First-principles data

1. tetragonal CoPt7 (I4/mmm), under biaxial strain of -0.8% in the (001) plane: r2SCAN meta-GGA magnetic moment 0.49 μB per atom
2. tetragonal MnIr3 (I4/mmm), spin spiral with a rotation angle of 120°: DFT (PBEsol) magnetic moment 0.00 μB per atom
3. orthorhombic Sr2Mn4PbSi3 (Amm2): DFT (PBEsol) magnetic moment 0.77 μB per atom
4. rhombohedral Cu2MoCl6 (R-3), under biaxial strain of -0.75% in the (0001) plane: rev-vdW-DF2 magnetic moment 0.22 μB per atom
5. tetragonal C12H36Br2P4Tc (I-42m): r²SCAN+rVV10 magnetic moment 0.02 μB per atom
6. cubic Mn7Ge (Fm-3m): r2SCAN meta-GGA magnetic moment 3.33 μB per atom
7. rhombohedral NiTiO3 (nickel titanium trioxide) (R32), R32-type order, 88% pairs of dissimilar atoms: mTASK (remark: not the ground state) magnetic moment 0.40 μB per atom; vs lab value: NiTiO3 (R-3): saturation moment per atom 0.446 μB (in a saturating field, 1.5 K, pulsed-field magnetisation)
8. triclinic C10H2CuF12O4 (P-1), under 3 GPa: r²SCAN+D3(BJ) magnetic moment 0.03 μB per atom
9. O'3-sodium nickel dioxide (C2/m), under biaxial strain of +0.75% in the (001) plane: r²SCAN+rVV10 magnetic moment 0.25 μB per atom
10. tetragonal Ba2FeMoO6 (barium iron molybdenum oxide) (P4/mmm): HSE06 hybrid DFT (remark: doubtful) magnetic moment 0.40 μB per atom; vs lab value: Ba2FeMoO6 (double perovskite, Fm-3m): saturation moment per atom 0.3 μB (polycrystal, high-field value, low temperature, SQUID magnetometry)
11. cubic MnZn12 (Im-3): BLYP magnetic moment 0.20 μB per atom
12. tetragonal NpRh2Ge2 (I4/mmm): HSE06 hybrid DFT magnetic moment 0.84 μB per atom
13. Ag2CuSiO4 (I-4): BEEF-vdW magnetic moment 0.12 μB per atom
14. monoclinic Ni7Cu2 (C2/m): BEEF-vdW magnetic moment 0.40 μB per atom
15. Y3TiCo8 (R3m): r2SCAN meta-GGA (remark: doubtful) magnetic moment 0.62 μB per atom
16. Mn2CoAl (F-43m), +0.75% biaxial strain in the (110) plane: N12 (remark: doubtful) magnetic moment 0.50 μB per atom; vs lab value: unstrained Mn2CoAl (inverse Heusler, F-43m): saturation moment per atom 0.5 μB
17. tetragonal BaFe2SnO6 (P4/mmm): optB88-vdW magnetic moment 0.67 μB per atom
18. beta-nickelous oxalate: DFT-LDA magnetic moment 0.00 μB per atom
19. K2Li2RhO4 (C2/m): r2SCAN meta-GGA magnetic moment 0.11 μB per atom
20. monoclinic LiLa2RuO6 (P21/c), under biaxial strain of +2.4% in the (001) plane: r2SCAN meta-GGA magnetic moment 0.30 μB per atom
21. cubic Ti3GeO (Pm-3m): r2SCAN meta-GGA magnetic moment 0.60 μB per atom
22. L10 FePt (P4/mmm), +1.5% shear strain between [110] and [001]: revTPSS magnetic moment 1.64 μB per atom; vs lab value: unstrained FePt (P4/mmm): net moment 1.7 μB/atom
23. LaCoPtSi2 (P4/nmm), on the lattice of LaIrPtSi2: HSE03 magnetic moment 0.16 μB per atom
24. tetragonal ordered Hf0.5Zr0.5CoCuZn (P-4m2): HSE06 hybrid DFT magnetic moment 0.45 μB per atom
25. MnBr2 (C2/m): PBE0-1/3 magnetic moment 0.00 μB per atom
26. rhombohedral Mn4GaGe3 (R3), under biaxial strain of +2.4% in the (10-10) plane: DFT (PBEsol) magnetic moment 0.88 μB per atom
27. monoclinic W4CoAl3 (Cm): HISS magnetic moment 0.27 μB per atom
28. NiPd2Fe (P4/mmm), +2% biaxial strain in the (001) plane: DFT-LDA magnetic moment 1.12 μB per atom
29. tetragonal CoPtPdCu (P4mm), spin-parallel state: LDA (VWN) magnetic moment 0.62 μB per atom
30. VSn2PtSe8 (P3m1), +1.6% uniaxial strain along [0001]: HSEsol magnetic moment 0.09 μB per atom
31. monoclinic Fe3Ru5 (P2/m): r2SCAN meta-GGA magnetic moment 0.00 μB per atom
32. Gd4SnPTe2 (Imma), C2/m order with 62% unlike pairs: DFT (PBEsol) magnetic moment 3.47 μB per atom